crystal  space group  theory  calculated energy gap [eV]  lab value
YAsS  Pnma  r2SCAN+rVV10  0.0  -
Pd-Au compound PdAu₇  Fm3̄m  DFT (r2SCAN)  0.0  -
KAsTe₂  C2  r2SCAN+rVV10  0.9  -
n = 3 Ruddlesden–Popper Ti₃Sr₄O₁₀  -  DFT (r2SCAN)  2.3  Ti3Sr4O10 (I4/mmm): band gap = 3.39 eV (film, 49.3 nm, in the basal plane, ellipsometry and reflectivity)
GeSi₂Se₆  C2/c  hybrid DFT (HSE06)  2.1  -
SnZrSrBaO₆  F4̄3m  DD-r2SCANH with spin-orbit coupling  7.3  -
CsCl-type thallous iodide  Pm3̄m  PBE0  3.0  TlI (Cmcm): band gap = 2.8 eV
manganese tantalum oxide (MnTaO₄)  P2/c  hybrid DFT (HSE06)  2.9  -